Simulation summary

HfSn$_3$TeS$_7$ (No. 6) | MS-PBEl (remark: doubtful: it includes the strain energy of another functional's geometry) | enthalpy of formation -0.57 eV/atom
MgPb$_4$SSe$_4$ (No. 87), +1% biaxial strain in (001), no Poisson relaxation | SG4 | hole effective mass (harmonic mean over directions) 0.186 m_0 | total energy per atom referenced to zero strain 2.340 meV atom⁻¹ | average of the two in-plane principal stresses (tension taken as positive) 1.430 GPa
Zr2Ti2Hg (Cmmm) | HSE06 | theoretical E$_g$ 0.00 eV
BAl3P3As (P3m1) | mBEEF | enthalpy of formation -0.42 eV/atom
Ti$_2$TaW$_6$ (No. 12) | PBEsol (remark: without LO-TO splitting) | top zone-centre optical mode 291 1/cm
Ba6SnO8 (Fm-3m), +3% biaxial strain in the (001) plane | SCAN0 | theoretical E$_g$ 3.51 eV
LiMnSbO (No. 51) | HSE06 | maximum atom-resolved spin moment 3.567 μB
BaCaCdSb$_2$ (No. 36), ε_[100] = +2%, uniaxial | PBEsol+D3 (remark: doubtful: the gap is so narrow that the bands may be crossed or inverted) | theoretical E$_g$ 0.14 eV
TaNb$_2$Ni$_2$Al$_7$ (No. 8), +1% (100) biaxial strain | r2SCAN | first-shell Al bond distance (max.) 3.023 angstrom | strain perpendicular to the (100) plane -0.547 %
cupric chloride (CuCl$_2$) (No. 14) | optPBE-vdW | volume per atom 21.8 Å³ per atom [experiment: CuCl2 (C2/m): volume 21.92 Å³/atom (diffraction)]
sodium titanium disulfide (NaTiS$_2$) (No. 164) | r2SCAN+SOC | electronic DOS in a window of about ±0.2 eV centered on the Fermi energy 0.640 states/eV per atom
CrPt$_5$ (No. 123), +0.5% (001) biaxial strain | r2SCAN (remark: doubtful: the run may have ended in a false, metastable or unconverged electronic or spin state) | magnetic moment per atom 0.00 Bohr magnetons per atom
La$_3$Cu$_7$Pd$_2$ (No. 166) | optB88-vdW | theoretical E$_g$ 0.00 eV
SnVMoS6 (P3m1), at 2 GPa | r2SCAN+rVV10 | volume per atom 18.6 Å³ per atom
Na$_5$CuAs$_2$ (No. 166) | r2SCAN+D3(BJ) | theoretical smallest valence-to-conduction band gap at the same k-point 1.051 eV
TaNbRu$_2$Cu$_4$ (No. 25), ε_[001] = -1%, uniaxial | r2SCAN | first-shell Ta bond distance (max.) 2.712 angstrom | average strain perpendicular to the loading direction 0.387 %
Sr$_6$N$_2$BiP (No. 225) | r2SCAN | CBM effective mass 0.26 m_0
magnesium selenide (MgSe) (No. 166) | rev-vdW-DF2 | CBM effective mass 0.23 m_0
Na$_2$AlH$_5$ (No. 123) | optB88-vdW (remark: doubtful: it includes the strain energy of another functional's geometry) | enthalpy of formation -0.23 eV/atom
β-TaNO (P21/c) | HSE06+BSE | BSE refractive index at 589 nm 2.941
Ca3Sc2O6 (I4/mmm) | WC | theoretical E$_g$ 2.90 eV
Mn$_3$Fe$_7$Ni$_2$Pd$_2$ (No. 99) | SevenNet-l3i5 (machine-learned potential) | volume per atom 11.7 Å³ per atom
ScAlSb$_2$ (No. 186) | rev-vdW-DF2 | enthalpy of formation -0.37 eV/atom
Zr5Se8Te2 (P3m1), -3% biaxial strain in the (0001) plane, other dimensions held | optB88-vdW | electronic DOS in a window of about ±0.4 eV centered on the Fermi energy 0.230 states/eV per atom